Computed values

α-PbO2-type GeO2 | rigid-ion Morse (force field) | volume per atom 9.3 A^3/atom [measured: GeO2 (P42/mnm): volume = 9.20 Å³/atom (diffraction)]
L12 MnPt3, (111) slab, 6.7 Å slab | PBEsol | mean nearest-neighbour (NN) spacing 2.710 Å | film thickness (nucleus to nucleus) 4.568 Å | closest atom–atom distance 2.690 Å
cubic diamond (C), (111) slab, hydrogen-terminated film, 6.2 Å thick | RPBE | electron affinity (EA) 0.96 eV
rock-salt MgTe, (001) slab, 11.9 Å slab | TPSS | electron affinity (EA) 4.08 eV
wurtzite CdTe, (10-10) slab, 12.1 Å slab | PBEsol | electron affinity (EA) 4.17 eV [measured: CdTe (cubic, F-43m): electron affinity = 4.4 eV]
A-type La2O3, (11-20) slab, 9.8 Å slab | PBE | electron affinity (EA) 1.21 eV [measured: La2O3 (P-3m1): electron affinity = 1.9 eV]
CdPb (R-3m), (11-20) surface, 8.5 Å film | LDA | calculated Eg 0.00 eV
β-TaNO (P2_1/c, No. 14), C substituting for N (C_{N}), on 1 of 8 sublattice sites | PET-OMat-S+D3(BJ) (machine-learned potential) | ΔE_sub 3.70 eV
iridium palladium silicide IrPdSi2 (Pmn2_1, No. 31), (100) slab, 3.5 Å slab | LDA | vacuum work function 4.77 eV
rutile TiO2 (P42/mnm), (100) surface, 4.6 Å film | r2SCAN | mean nearest-neighbour (NN) spacing 1.822 Å | film thickness (nucleus to nucleus) 4.097 Å | closest atom–atom distance 1.812 Å
Heusler VMn2Al, Ga substituting for Al (Ga_{Al}), on 1 of 8 sublattice sites | PET-OMat-S (machine-learned potential) | ΔE_sub 0.33 eV
intermetallic Cu2Al3 (P-3m1, No. 164), (0001) slab, 5.0 Å slab | PBEsol | surface energy per unit area 1.31 J/m^2
Cd3S2Se (P-3m1, No. 164), (11-20) slab, 5.8 Å slab | LDA | vacuum work function 5.24 eV
magnesium scandium zirconium silicide MgScZr6Si8 (C2, No. 5) | PET-OMAD-S (machine-learned potential) | volume per atom 17.3 A^3/atom
VCrBr3Cl3, ultrathin sheet | PBE (remark: doubtful: it includes the strain energy of another functional's geometry) | ΔEf -1.09 eV atom⁻¹
intermetallic NaCu2 (Fd-3m, No. 227), Pb substituting for Na (Pb_{Na}), on 1 of 8 sublattice sites | PBEsol | density of electronic states g(E) within roughly 0.4 eV on either side of the Fermi level 0.319 states/eV per atom
rock-salt MgSe (Fm-3m) | HSE06@PBE | calculated Eg 2.71 eV [measured: MgSe (zinc blende, F-43m): band gap = 4.05 eV (300 K)]
intermetallic TiTaW2 (Cmm2, No. 35), (010) slab, 6.8 Å slab | LDA | vacuum work function 4.99 eV
AsPTe3, neutral P monovacancy (V_{P}) in a sheet, 30 atoms per supercell | PBE | calculated widest gap in the density of states around EF 0.391 eV | calculated energy separation between the highest filled and lowest empty states 0.000 eV
TaGaP (P-62m), As substituting for P (next to 3 Ga and 6 Ta), 16.7% As | LDA | density of electronic states g(E) within roughly 0.4 eV on either side of the Fermi level 0.484 states/eV per atom
magnesium lead oxide MgPbO2 (P4mm, No. 99), ultrathin sheet, number of layers: 1 | rev-vdW-DF2 (remark: doubtful) | electron affinity (EA) 2.42 eV
gallium aluminum nitride GaAlN2, slab model of the (11-20) surface, around 8 angstroms thick, outermost gallium swapped out for indium | HSE06@PBE | VBM depth below vacuum 5.99 eV
Nb2S3Se (P3m1), neutral Se-on-S antisite (site 1 of 3), 24-atom cell | GFN1-xTB (tight binding) | density of electronic states g(E) within roughly 0.4 eV on either side of the Fermi level 0.986 states/eV per atom
scandium indium nitride ScInN2 (R-3m, No. 166), Pb substituting for In (Pb_{In}), -2% biaxial strain in the (0001) plane (cubic {111}), 1 in 7 substituted | r2SCAN+rVV10 (remark: doubtful: it includes the strain energy of another functional's geometry) | ΔE_sub 2.96 eV